Computed values

compound; symmetry; system; functional; volume per atom [A^3/atom]; measured
Co2Mo; Fd-3m; -; HSE; 12.5; -
Br2Cl4Cs2Mo; I4/mmm; -; DFT-LDA; 27.9; -
CaCu2Te2; P-3m1; -; SevenNet-l3i5 (machine-learned potential); 24.3; -
Ba2O6Os; P-3m1; -; SevenNet-l3i5+D3(BJ) (machine-learned potential); 14.6; -
β-Ga2Se3; Cc; -; PET-OMat-S (machine-learned potential); 26.2; volume = 24.56 Å³/atom (diffraction)
LaPdRhTi2; I4mm; -; MACE-MPA-0 (machine-learned potential); 20.7; -
AsCa2Na2P; P-4m2; -; optB86b-vdW; 26.4; -
AsB5PSb3; Imm2; pressurized to 1 GPa; PBEsol+D3; 15.6; -
AuInNi2; P4/mmm; -; OFR2; 14.2; -
Hg3NI3; Pm; -; PET-OMat-S (machine-learned potential); 33.2; -
AlMo2Ti3; P4/mmm; -; r2SCAN+SOC; 16.0; -
AsMg2Sb3; C2; -; rVV10; 30.1; -
hexagonal CW; -; -; HSE; 10.3; volume = 10.38 Å³/atom (300 K, diffraction)
HfN2Zn; P3m1; -; HSE; 12.1; -
Nb2SbTi; P42/mmc; -; GGA-PBEsol; 17.7; -
β-GaN; -; -; GGA-PBEsol; 11.4; GaN (P63mc): volume = 11.52 Å³/atom (diffraction)